First-principles data

At the r²SCAN level, α-Ti in No. 194 (no spin) shows a volume of 17 Å³/atom. Experimentally, Ti (P63/mmc) has a volume of 17.66 Å³/atom (diffraction).